Calculated properties

Compound, Space group, Method, V/N [Å^3/atom], expt.
Zr2Ni7, C2/m, PET-OMat-S (machine-learned potential), 12.9, volume 12.76 Å³/atom (diffraction)